First-principles data

crystal  symmetry  measured  functional  remark  result
mitrofanovite Pt$_{3}$Te$_{4}$  -  a = 3.99, c = 35.4 Å (trigonal layered mitrofanovite, single crystal, hexagonal setting, synchrotron X-ray diffraction)  rev-vdW-DF2  -  lattice constant a 4.023 Å; lattice constant c 35.80 Å; density 10.88 g/cm³; mean distance to the nearest neighbour 2.663 Å
AgAl$_{4}$Pd  P4/mmm  -  LDA  doubtful: it includes the strain energy of another functional's geometry  energy of formation -0.2 eV per atom